DFT results

tungsten molybdenum rhenium sulfide (W2MoReS8) [P3m1, no. 156] | SevenNet-0 (machine-learned potential) (remark: doubtful: it includes the strain energy of another functional's geometry) | formation energy: -0.75 eV per atom
wurtzite BP | PBE0@PBE | theoretical smallest direct gap: 4.261 eV [experimental value: BP (F-43m): smallest direct gap 4.25 eV (film, photo- and electroreflectance)]
zirconium niobium nitride (Zr2NbN3) [Immm, no. 71] | PW91 | density of states within about 0.4 eV of the Fermi level: 0.377 states/eV per atom
iron zinc oxide (FeZnO2) [P4mm, no. 99] | rVV10 | density of states within about 0.2 eV of the Fermi level: 0.559 states/eV per atom | mean Fermi velocity: 3.321 10⁵ m/s | spin polarisation near the Fermi level: -58.93 % | largest spin moment on one atom: 2.619 μB
intermetallic ScTi6W [P-6m2, no. 187] | DFT-LDA | formation energy: 0.10 eV per atom
rubidium cadmium bromide (RbCdBr3) [Pm-3m, no. 221] | GGA-PBEsol | volume: 32.5 Å³ per atom
sodium copper bromide (Na2CuBr3) [P-3m1, no. 164] | PET-MAD-S 1.6 (machine-learned potential) (remark: doubtful: the cell is unstable against strain in DFT) | elastic constant C11: -26.15 GPa | elastic constant C12: 99.17 GPa | elastic constant C13: 21.84 GPa | elastic constant C33: 49.33 GPa | elastic constant C44: -24.42 GPa
intermetallic FePtPdNi [Pmmm, no. 47] | r²SCAN | density of states within about 0.2 eV of the Fermi level: 0.625 states/eV per atom | mean Fermi velocity: 3.827 10⁵ m/s | spin polarisation near the Fermi level: -59.20 % | largest spin moment on one atom: 3.450 μB
Mn2OS [P21/m], -2.4% biaxial strain in the (100) plane | GGA-PBE | net magnetic moment: 0.00 μB per atom
Sr2RuO2S2 [I4/mmm, no. 139], -0.75% biaxial strain in the (110) plane | GGA-PBEsol | net magnetic moment: 0.25 μB per atom
ordered InTe0.5Se0.5 [Cm, no. 8], -0.8% uniaxial strain along [100] | MACE-MPA-0+D3(BJ) (machine-learned potential) | energy relative to the unstrained cell: 0.298 meV/atom | uniaxial stress, positive in tension: -0.363 GPa
intermetallic PtAl2 [Fm-3m, no. 225], on the lattice of PtIn2 | RPBE | lowest optical phonon at the zone centre (negative if imaginary): 89.72 cm⁻¹
Zn2SiO4 [I4/mmm] | GGA-PBE | volume: 9.5 Å³ per atom [experimental value: Zn2SiO4 (R-3): volume 12.52 Å³/atom (diffraction)]
HfGeSi2O8 [P3m1, no. 156], at 1.5 GPa | GGA-PBE | volume: 21.3 Å³ per atom
Al3P2As [P3m1] | r²SCAN | volume: 21.3 Å³ per atom
intermetallic Ti3NbCo8 [P-4m2, no. 115], -2% uniaxial strain along [110] | GGA-PBE | density of states within about 0.4 eV of the Fermi level: 1.403 states/eV per atom
Th2GaH4 [I4/mcm] | MACE-MPA-0 (machine-learned potential) (remark: without LO-TO splitting) | highest zone-center phonon frequency: 1209 cm⁻¹
BiGaSe2Te [R3m] | PBE+D3(BJ) | density: 7.047 g/cm³ | mean distance to the nearest neighbour: 2.797 Å | lattice constant a: 4.047 Å | lattice constant c: 28.12 Å | mean distance from the Bi site to its 6 nearest neighbours: 2.948 Å
titanium tantalum carbide (TiTaC2) [R-3m, no. 166] | r²SCAN | volume: 10.7 Å³ per atom
Nb3AsP2 [Cm], Cm order with 42% unlike pairs | r²SCAN | volume: 16.5 Å³ per atom
barium aluminum tantalum oxide (Ba2AlTaO6) [Fm-3m, no. 225] | GGA-PBEsol | formation energy: -3.12 eV per atom
BaSeO4 [F-43m] | GGA-PBE | formation energy: -1.50 eV per atom [experimental value: BaSeO4 (orthorhombic, Pnma): formation enthalpy -1145 kJ/mol]
ordered Sn0.75Si0.25 [P-4m2, no. 115] | GGA-PBE | volume: 32.2 Å³ per atom
intermetallic AuAg3In2 [P-6m2, no. 187], at 8 GPa | PBE+D3 | density of states within about 0.2 eV of the Fermi level: 0.209 states/eV per atom